{"compound": "TiWO₅", "space_group": "Pmn2₁", "system": "pressure: 15 GPa", "method": "r2SCAN meta-GGA", "cell volume per atom [Å³/atom]": 12.2}
{"compound": "W4GaS8", "space_group": "F-43m", "system": "+1.5% biaxial strain in the (001) plane, other dimensions held", "method": "GFN1-xTB (tight binding)", "strain energy [meV atom⁻¹]": 2.634, "mean in-plane normal stress in the tension-positive convention [GPa]": 2.800}
{"compound": "CdHF", "space_group": "F4̄3m", "method": "PET-MAD-S 1.6 (machine-learned potential)", "enthalpy of formation [eV/atom]": -0.93}
{"compound": "strontium hafnate", "space_group": "Imma", "system": "under biaxial strain of -3% in the (001) plane", "expt.": "unstrained SrHfO3 (cubic perovskite, Pm-3m): band gap 6.1 eV", "method": "HSE06@PBE", "computed band gap E_g [eV]": 5.62}
{"compound": "Sc2TaSbN4", "space_group": "P-6m2", "method": "DFT (PBE)", "enthalpy of formation [eV/atom]": -0.99}
{"compound": "Dy₃Co₁₁C₄", "space_group": "P6/mmm", "method": "DFT (PBE)", "lattice parameter a [Å]": 5.013, "unit-cell parameter c [Å]": 9.506}
{"compound": "scandium mononitride", "space_group": "P6₃/mmc", "expt.": "ScN (Fm-3m): formation enthalpy -285 kJ/mol (298 K)", "method": "DFT (PBE)", "enthalpy of formation [eV/atom]": -1.60}
{"compound": "Ba₂SnPbO₆", "space_group": "Fm3̄m", "system": "under biaxial strain of -1.6% in the (110) plane", "method": "CHGNet 0.3.0 (machine-learned potential)", "strain energy [meV atom⁻¹]": 4.620, "mean in-plane normal stress in the tension-positive convention [GPa]": -3.050}
{"compound": "germanium oxide", "space_group": "P6₃/mmc", "expt.": "GeO2 (amorphous): optical gap 5.6 eV (absorption edge, fused glass)", "method": "HSE06@PBE", "computed band gap E_g [eV]": 4.86}
{"compound": "Cu3Co2Ni3", "space_group": "P-4m2", "method": "DFT (PBEsol)", "density of states N(E) averaged over approximately E_F ± 0.2 eV [states/eV per atom]": 1.202, "degree of spin polarisation around E_F [%]": -70.29, "largest local spin magnetic moment μ_spin [μ_B]": 1.625}
{"compound": "Ta2O5", "space_group": "Cmmm", "system": "+1% biaxial strain in the (100) plane", "expt.": "unstrained Ta2O5 (Amm2): band gap 4.0 eV (powder, diffuse reflectance)", "method": "DFT (PBEsol)", "computed lowest direct bandgap [eV]": 2.676}
{"compound": "Na₄CoP₂O₈", "space_group": "P1̄", "method": "PBE+U", "cell volume per atom [Å³/atom]": 12.4}
{"compound": "PdCuPtSn", "space_group": "F4̄3m", "system": "pressure: 5 GPa", "method": "MACE-MPA-0 (machine-learned potential)", "cell volume per atom [Å³/atom]": 15.6}
{"compound": "monoclinic ZrO2", "space_group": "P21/c", "system": "+1.6% biaxial strain in the (010) plane", "expt.": "unstrained ZrO2 (P21/c): volume 11.74 Å³/atom (diffraction)", "method": "rigid-ion Morse (force field)", "cell volume per atom [Å³/atom]": 12.0}
{"compound": "Pb₂Cd₂SeTe₃", "space_group": "Pmmm", "method": "r2SCAN meta-GGA", "cell volume per atom [Å³/atom]": 30.2}
{"compound": "Al₃B₃N₅P", "space_group": "P3m1", "system": "pressure: 2 GPa", "method": "PBE+D3(BJ)", "cell volume per atom [Å³/atom]": 9.4}
{"compound": "NbIrCo₂", "space_group": "P4/mmm", "method": "MACE-MPA-0 (machine-learned potential)", "enthalpy of formation [eV/atom]": -0.30}
{"compound": "LuYAl₂O₆", "space_group": "Imm2", "method": "DFT (PBEsol)", "electron effective mass [mₑ]": 0.78}
{"compound": "rocksalt lithium chloride", "space_group": "Fm3̄m", "system": "pressure: 4.5 GPa", "method": "GLLB-SC", "remark": "doubtful", "directionally averaged hole effective mass (harmonic mean) [mₑ]": 1.151}
{"compound": "TaNbSb₂", "space_group": "P1", "system": "69% unlike-species pairs, P1 ordering", "method": "PET-OMAD-S (machine-learned potential)", "v_t (polycrystal) [km/s]": 2.514, "elastic Debye temperature θ_D [K]": 304.3}
{"compound": "wittichenite (Cu₃BiS₃)", "system": "under biaxial strain of -2.4% in the (100) plane", "expt.": "unstrained Cu3BiS3 (P212121): volume 19.26 Å³/atom (diffraction)", "method": "PET-OMAD-S+D3(BJ) (machine-learned potential)", "cell volume per atom [Å³/atom]": 16.6}
{"compound": "ZrTiN2", "space_group": "P4/mmm", "method": "MACE-MPA-0 (machine-learned potential)", "G_Hill [GPa]": 124.9, "polycrystalline Young's modulus (Hill) [GPa]": 321.9, "elastic stiffness c11 [GPa]": 417.3, "elastic stiffness c12 [GPa]": 206.7, "elastic stiffness c13 [GPa]": 140.0, "elastic stiffness c33 [GPa]": 480.2}
{"compound": "GaAl₄P₅", "space_group": "Cm", "system": "under biaxial strain of +1% in the (001) plane", "method": "PBE0@PBE", "computed lowest direct bandgap [eV]": 3.315}
{"compound": "TiPdGe", "space_group": "P6̄2m", "expt.": "a = 6.603, c = 3.7 Å (X-ray diffraction)", "method": "DFT (PBE)", "lattice parameter a [Å]": 6.647, "unit-cell parameter c [Å]": 3.729, "theoretical density [g/cm3]": 7.923, "average nearest-neighbor distance ⟨d_NN⟩ [Å]": 2.583}
{"compound": "IrPd₃", "space_group": "P6̄m2", "system": "pressure: 2 GPa", "method": "SCAN", "density of states at the Fermi level [states/eV per atom]": 1.657}
{"compound": "Ta3Mo5", "space_group": "Pmmm", "method": "AM05", "density of states N(E) averaged over approximately E_F ± 0.2 eV [states/eV per atom]": 0.536}
{"compound": "TiGeN2O", "space_group": "Cc", "system": "+2.25% shear strain between [001] and [100]", "method": "r2SCAN meta-GGA", "computed band gap E_g [eV]": 2.96}
{"compound": "Si2GeO6", "space_group": "C222", "method": "DFT-LDA", "computed lowest direct bandgap [eV]": 4.610}
{"compound": "Nb2GeAs", "space_group": "P63/mmc", "method": "DFT (PBEsol)", "density of states N(E) averaged over approximately E_F ± 0.2 eV [states/eV per atom]": 0.554}
{"compound": "LaNi₂P₂", "space_group": "I4/mmm", "method": "DFT (PBEsol)", "enthalpy of formation [eV/atom]": -1.08}
{"compound": "Co₁₁Pd₃", "space_group": "P3m1", "method": "MACE-MPA-0 (machine-learned potential)", "cell volume per atom [Å³/atom]": 12.0}
{"compound": "CuPt-ordered Ga₂PAs", "method": "DFT (PBEsol)", "cell volume per atom [Å³/atom]": 21.3}